DFT results

According to optB88-vdW, the point defect As_Te (site 2 of 3) in Cd₈Se₃Te₅ in Cm (1 out of 10) has a calculated maximum bandgap in the neighbourhood of the Fermi energy of 0.344 eV and a calculated E_gap (HOMO-LUMO) of 0.000 eV.
At the PBEsol0 level, InGa₃P₄ in Amm2 shows a calculated maximum bandgap in the neighbourhood of the Fermi energy of 2.461 eV and a calculated E_gap (HOMO-LUMO) of 2.461 eV.
At the hybrid DFT (HSE06) level, the point defect Pb_In in InGeI₃ in Cmcm (1 out of 6) shows a calculated maximum bandgap in the neighbourhood of the Fermi energy of 1.889 eV and a maximum site-projected spin moment of 0.134 μ_B.
According to HISS, the neutral point defect Mnᵢ in VMn₂Se₃ in Pm (periodic cell with 24 atoms) has a calculated maximum bandgap in the neighbourhood of the Fermi energy of 0.617 eV, a calculated E_gap (HOMO-LUMO) of 0.617 eV and a maximum site-projected spin moment of 4.484 μ_B.
According to AK13, K₂HgSeTe in P2₁/m has a calculated maximum bandgap in the neighbourhood of the Fermi energy of 1.829 eV and a calculated E_gap (HOMO-LUMO) of 1.829 eV.
According to AM05, a neutral S vacancy in Ga2SSe2 in I41md (30-atom cell) has a calculated maximum bandgap in the neighbourhood of the Fermi energy of 0.414 eV and a calculated E_gap (HOMO-LUMO) of 0.414 eV.
At the sX-LDA level, the neutral point defect V_S (next to 1 Cd, 2 Hg and 1 Zn) in CdHgZn₂S₄ in Pm (periodic cell with 32 atoms) shows a calculated maximum bandgap in the neighbourhood of the Fermi energy of 2.197 eV and a calculated E_gap (HOMO-LUMO) of 2.197 eV.
At the hybrid DFT (HSE06) level, the neutral point defect V_Hg (site 2 of 3) in Hg₆S₂Se₃Te in P-4m2 (periodic cell with 24 atoms) shows a calculated maximum bandgap in the neighbourhood of the Fermi energy of 0.566 eV and a calculated E_gap (HOMO-LUMO) of 0.566 eV.
According to hybrid DFT (HSE06), the neutral point defect Ca_Ta in Ca₂LaTaN₄ in Pmn2₁ (periodic cell with 32 atoms) has a calculated maximum bandgap in the neighbourhood of the Fermi energy of 2.043 eV, a calculated E_gap (HOMO-LUMO) of 0.481 eV, a net spin magnetic moment per cell of 3 μ_B and a maximum site-projected spin moment of 0.702 μ_B.
According to hybrid DFT (HSE06), a neutral Be-on-Zn antisite (site 1 of 4) in Be2Zn4SSe5 in P3m1 (48-atom cell) has a calculated maximum bandgap in the neighbourhood of the Fermi energy of 2.945 eV and a calculated E_gap (HOMO-LUMO) of 2.945 eV.
At the PBE0 level, the point defect F_O in Ba₂MnWO₆ (barium manganese tungstate) in I4/mmm (1 out of 18) (remark: not the ground state) shows a calculated maximum bandgap in the neighbourhood of the Fermi energy of 1.825 eV, a calculated E_gap (HOMO-LUMO) of 0.000 eV, a net spin magnetic moment per cell of 14 μ_B and a maximum site-projected spin moment of 4.323 μ_B.
According to DD-RSH-CAM, Tl₂HgGeBr₆ in R3 has a calculated maximum bandgap in the neighbourhood of the Fermi energy of 1.548 eV and a calculated E_gap (HOMO-LUMO) of 1.548 eV.
At the PBE0 level, the point defect Sn_Ta (site 2 of 2) in LaLuTa₂O₈ in P2 (1 out of 4) shows a calculated maximum bandgap in the neighbourhood of the Fermi energy of 4.540 eV, a calculated E_gap (HOMO-LUMO) of 0.987 eV, a net spin magnetic moment per cell of 1 μ_B and a maximum site-projected spin moment of 0.363 μ_B.
At the evGW@r2SCAN level, the point defect Ag_Cu in stannite copper cadmium tin sulfide in I-42m (1 out of 8) (remark: doubtful) shows a calculated maximum bandgap in the neighbourhood of the Fermi energy of 0.269 eV. As measured, undoped Cu2CdSnS4 (I-42m) has a band gap of 1.37 eV.
At the DFT (r2SCAN) level, the neutral point defect V_Al (site 3 of 5) in ScAl₅N₆ in P3m1 (periodic cell with 48 atoms) (remark: doubtful) shows a calculated maximum bandgap in the neighbourhood of the Fermi energy of 0.875 eV.
According to DSH, Li substituting for Hf in cotunnite HfO2 in Pnma (1 in 8) has a calculated maximum bandgap in the neighbourhood of the Fermi energy of 2.993 eV and a calculated E_gap (HOMO-LUMO) of 0.000 eV. Experimentally, undoped HfO2 (phase not stated) has a band gap of 5.8 eV.
At the HSE06+D3(BJ) level, Bi₃Sb₃S₄Te₅ in P1 shows a calculated maximum bandgap in the neighbourhood of the Fermi energy of 0.830 eV and a calculated E_gap (HOMO-LUMO) of 0.830 eV.
According to B3PW91, the neutral point defect Hᵢ in CaCr₂Se₄ in P2/m (periodic cell with 28 atoms) has a calculated maximum bandgap in the neighbourhood of the Fermi energy of 0.784 eV, a net spin magnetic moment per cell of 25 μ_B and a maximum site-projected spin moment of 3.413 μ_B.
At the LC-ωPBE level, the neutral point defect Rb_Fr in FrRbSb₃ in Fmmm (periodic cell with 30 atoms) shows a calculated maximum bandgap in the neighbourhood of the Fermi energy of 3.860 eV and a calculated E_gap (HOMO-LUMO) of 3.860 eV.
According to hybrid DFT (HSE06), β-TaNO has a calculated maximum bandgap in the neighbourhood of the Fermi energy of 3.164 eV and a calculated E_gap (HOMO-LUMO) of 3.164 eV. Measurements on it find a band gap of 2.5 eV (approximate value).
At the DFT (r2SCAN) level, the point defect Nb_Zn in trirutile zinc tantalate (1 out of 4) shows a calculated maximum bandgap in the neighbourhood of the Fermi energy of 2.532 eV and a calculated E_gap (HOMO-LUMO) of 0.000 eV. As measured, undoped ZnTa2O6 (Pbcn) has a band gap of 4.36 eV.
At the DD-r2SCANH level, Li₃TaSSe₃ in R3m shows a calculated maximum bandgap in the neighbourhood of the Fermi energy of 5.044 eV and a calculated E_gap (HOMO-LUMO) of 5.044 eV.
According to HISS, GdSiO in C2/m has a calculated maximum bandgap in the neighbourhood of the Fermi energy of 1.289 eV, a calculated E_gap (HOMO-LUMO) of 1.289 eV and a maximum site-projected spin moment of 6.925 μ_B.
According to mBJ, the neutral point defect V_Se (site 8 of 8) in Cd₇ZnSe₈ in Cm (periodic cell with 32 atoms) has a calculated maximum bandgap in the neighbourhood of the Fermi energy of 1.977 eV and a calculated E_gap (HOMO-LUMO) of 1.977 eV.
At the hybrid DFT (HSE06) level, CaWO₄ (calcium tungstate) in I4₁/a shows a calculated maximum bandgap in the neighbourhood of the Fermi energy of 5.704 eV and a calculated E_gap (HOMO-LUMO) of 5.704 eV.
According to hybrid DFT (HSE06), the neutral point defect Ga_Al in GaAlS₂Se in Cm (periodic cell with 30 atoms) has a calculated maximum bandgap in the neighbourhood of the Fermi energy of 2.821 eV and a calculated E_gap (HOMO-LUMO) of 2.821 eV.
According to r2SCAN+rVV10, a neutral Zr vacancy (site 2 of 2) in Hf3Zr2S9Se in P3m1 (45-atom cell) has a calculated maximum bandgap in the neighbourhood of the Fermi energy of 0.788 eV and a calculated E_gap (HOMO-LUMO) of 0.788 eV.
According to r2SCAN+D3(BJ), the point defect Se_O (site 3 of 3) in calciotantite (CaTa₄O₁₁) (1 out of 22) has a calculated maximum bandgap in the neighbourhood of the Fermi energy of 2.392 eV and a calculated E_gap (HOMO-LUMO) of 2.392 eV. In the lab, undoped CaTa4O11 (P6322) shows a band gap of 4.5 eV (optical transmission).
At the r2SCAN+D3(BJ)-ATM level, YSc₃In₂N₆ in P-3m1 shows a calculated maximum bandgap in the neighbourhood of the Fermi energy of 1.288 eV and a calculated E_gap (HOMO-LUMO) of 1.288 eV.
According to hybrid DFT (HSE06), Al₂BiSbO₈ in Cmmm (remark: doubtful) has a calculated maximum bandgap in the neighbourhood of the Fermi energy of 2.108 eV.
According to hybrid DFT (HSE06), the point defect Sn_Sb in B₅As₃Sb₂ in C2 (1 out of 6) has a calculated maximum bandgap in the neighbourhood of the Fermi energy of 1.419 eV and a calculated E_gap (HOMO-LUMO) of 0.000 eV.
According to HSE06+D3(BJ), the neutral point defect Cuᵢ in VCl₃ (vanadium(III) chloride) in P-31m (periodic cell with 24 atoms) (remark: doubtful) has a calculated maximum bandgap in the neighbourhood of the Fermi energy of 1.611 eV. Experiment gives VCl3 (R-3) a band gap of 2.08 eV (film, 1 layer, 4.3 K, scanning tunnelling spectroscopy).